Computed values

Ba2LaSbO6 (C2/m), on the lattice of Ba2LaBiO6
functional: r2SCAN+D3(BJ)-ATM
static dielectric constant κ: 29.2
experiment: unstrained Ba2LaSbO6 (R-3): static permittivity = 15.8 (polycrystal, resonant modes of a filled microwave cavity)

rhombohedral Ba4MgTe5 (R-3m, No. 166)
functional: HSE
CBM effective mass: 0.38 m_e

WRu2Ge (P4/mmm)
functional: r2SCAN+D3(BJ)-ATM+SOC
calculated band gap Eg: 0.00 eV

InGaBAlP4 (Pm)
functional: HSE
energy of mixing ΔE_mix (reference states: InGa2AlP4 and InB2AlP4, both in space group Pm): 20.09 meV per atom

orthorhombic Sc2S2Se (Immm, No. 71), +1% [001] uniaxial strain
functional: PBEsol on HSE06 bands with spin–orbit coupling
isotropically averaged electron mobility μe at room temperature: 77.95 cm²/(V s)
μn (∥ stress, 300 K): 61.15 cm²/(V s)
electron mobility μe at room temperature averaged over directions normal to the stress axis: 86.36 cm²/(V s)
isotropically averaged hole mobility (T = 300 K): 124.1 cm²/(V s)
300 K mobility of holes in the loading direction: 88.43 cm²/(V s)
mean transverse hole mobility μh (⊥ loading axis, T = 300 K): 141.9 cm²/(V s)

MoN2 (P63/mmc), at 15 GPa
functional: r²SCAN
remark: without LO-TO splitting
highest Γ-point phonon frequency: 1203 cm⁻¹

Sc4PSe3 (Pm-3m), +2% biaxial strain in the (111) plane, other dimensions held
functional: PET-OMAD-S (machine-learned potential)
energy relative to the unstrained structure: 10.12 meV per atom
⟨σ∥⟩ (tension positive): 4.048 GPa

tetragonal AgCuTlInSe4 (I-4, No. 82)
functional: r²SCAN
formation energy per atom: -0.41 eV per atom

triclinic Zr4S2TeSe5 (P1, No. 1)
functional: LDA
remark: doubtful: it includes the strain energy of another functional's geometry
energy of mixing ΔE_mix (reference states: Zr2SSe3 and Zr2STe3, both in space group Cm): 4.880 meV per atom

tetragonal AgInGa4S4Se4 (P-42m, No. 111)
functional: GGA-PBEsol
formation energy per atom: -0.55 eV per atom

monoclinic In3AlNP3 (Cm, No. 8)
functional: GGA-PBEsol
wavenumber of the lowest-lying optical phonon at the Brillouin zone centre (negative if imaginary): 53.30 cm⁻¹

cubic LiPtGa2 (Fm-3m, No. 225)
functional: GGA-PBEsol
theoretical density: 10.05 g/cm³
average distance from each atom to its closest neighbor: 2.636 Å
a-axis lattice constant: 6.088 Å
average Ga-site bond length (8 nearest neighbors): 2.636 Å
experiment: a = 6.055 Å (filled CaF2 type)

trigonal Zr2C (dizirconium carbide) (P-3m1, No. 164), in the unit cell of Ta2C
functional: r²SCAN
basal-plane resistivity due to electron-phonon scattering at room temperature: 23.78 μΩ·cm
ρc (phonon-limited, 300 K): 27.50 μΩ·cm
electron-phonon coupling strength λ: 0.449
conduction-electron mean free path at room temperature: 4.685 nm

rhombohedral CdPbF6 (R-3, No. 148)
functional: SevenNet-l3i5 (machine-learned potential)
wavenumber of the lowest-lying optical phonon at the Brillouin zone centre (negative if imaginary): 89.43 cm⁻¹

MoPt2-type WPt2, under 8 GPa pressure
functional: HISS
calculated band gap Eg: 0.00 eV

rhombohedral ZnAl4As4S (R3m, No. 160), +0.8% (0001) biaxial strain
functional: r²SCAN
cell volume per atom: 22.6 Å^3/atom